DFT results

Q: What does DD-r²SCANH with spin-orbit coupling give for RbLiCdO2 (C2/m, monoclinic)?
A: The calculated VBM–CBM gap is 3.85 eV.

Q: What does r2SCAN give for Ta2CrB2 (P4/mbm, tetragonal)?
A: The calculated VBM–CBM gap is 0.00 eV.

Task: estimate the DD-RSH-CAM with spin-orbit coupling result for Cs2Se3 (Cmc21).
Answer: calculated VBM–CBM gap 2.36 eV

Task: estimate the HSE06 result for Cu3AuB4Se8 (P-4).
Answer: calculated VBM–CBM gap 2.46 eV

Q: What does GW (G0W0 from r²SCAN) give for In2AsSeI (Pmn21, orthorhombic) (start: r²SCAN)?
A: The calculated VBM–CBM gap is 1.74 eV.

Task: estimate the HSE06 result for cubic double perovskite Rb2NaBiF6.
Answer: calculated VBM–CBM gap 6.43 eV

Task: estimate the rev-vdW-DF2 result for GaTeI (P21/c, monoclinic).
Answer: calculated VBM–CBM gap 1.55 eV

Task: estimate the HSE06 result for WMo2Se4S2 (Amm2, orthorhombic).
Answer: calculated VBM–CBM gap 1.87 eV

Q: What does HSE06 give for LiGeBr3 (Pna21)?
A: The calculated VBM–CBM gap is 4.18 eV.

Task: estimate the r2SCAN result for CaAl2SiO6 (P21/c, monoclinic).
Answer: calculated VBM–CBM gap 5.74 eV

Q: What does HSE06 give for AgYS2 (I41md, tetragonal)?
A: The calculated VBM–CBM gap is 1.88 eV.

Q: What does PBEsol give for CaCu2Zn3 (P6/mmm)?
A: The calculated VBM–CBM gap is 0.00 eV.

Q: What does HSE06 give for K2AuSb (Cmcm)?
A: The calculated VBM–CBM gap is 1.47 eV.

Experimentally, GaSe (P63/mmc) has a band gap of 2.0 eV.
Task: estimate the vdW-DF3-opt2 result for beta-GaSe (P63/mmc, hexagonal).
Answer: calculated VBM–CBM gap 0.65 eV

Task: estimate the r²SCAN+rVV10 result for RbKZnPb (P21/m, monoclinic).
Answer: calculated VBM–CBM gap 0.43 eV

Q: What does HSE06 give for half-Heusler ZrPtSn?
A: The calculated VBM–CBM gap is 1.30 eV.

Q: What does HSE06 give for RbNaB2Cl8 (R-3m, rhombohedral)?
A: The calculated VBM–CBM gap is 6.95 eV.

Task: estimate the r2SCAN result for Sr2RhH4 (I4/mmm, tetragonal).
Answer: calculated VBM–CBM gap 0.00 eV

Task: estimate the GW (G0W0 from r²SCAN) result for Cs2TiN2 (Ibam, orthorhombic).
Answer: calculated VBM–CBM gap 2.48 eV

Q: What does G0W0 with spin-orbit coupling give for NaInH4 (Cmcm)?
A: The calculated VBM–CBM gap is 6.71 eV.

Task: estimate the HSE06 result for K2(ClF4)(HF2) (C2/m).
Answer: calculated VBM–CBM gap 5.95 eV

Task: estimate the DD-r²SCANH with spin-orbit coupling result for KBr3 (Pbcn).
Answer: calculated VBM–CBM gap 4.13 eV

Q: What does r2SCAN give for Ca2RhH6 (Fm-3m, cubic)?
A: The calculated VBM–CBM gap is 0.00 eV.

Q: What does r2SCAN give for Na3SbS4 (I-43m, cubic)?
A: The calculated VBM–CBM gap is 2.43 eV.

As measured, As2Te3 (monoclinic, C2/m) has a band gap of 1.0 eV (0 K).
Q: What does rev-vdW-DF2 give for As2Te3 (P-3m1, trigonal)?
A: The calculated VBM–CBM gap is 0.18 eV.

Q: What does rev-vdW-DF2 give for Lu2NBr2 (P-3m1, trigonal)?
A: The calculated VBM–CBM gap is 0.00 eV.

Q: What does DD-r²SCANH with spin-orbit coupling give for RbAuSe (Cmcm, orthorhombic)?
A: The calculated VBM–CBM gap is 3.29 eV.

Measurements on HgIn2S4 (spinel, Fd-3m) find a band gap of 2.0 eV.
Q: What does r2SCAN give for HgIn2S4 (I-4, tetragonal)?
A: The calculated VBM–CBM gap is 1.54 eV.

Task: estimate the HSE06 result for CaMgTe2 (Pmc21, orthorhombic).
Answer: calculated VBM–CBM gap 2.16 eV

Task: estimate the r2SCAN result for Na5SrSnSb (R3m, rhombohedral).
Answer: calculated VBM–CBM gap 0.44 eV

Task: estimate the r2SCAN result for RbB2F7 (C2).
Answer: calculated VBM–CBM gap 9.07 eV

Task: estimate the HSE06 result for RbCdVSe4 (I-4, tetragonal).
Answer: calculated VBM–CBM gap 1.81 eV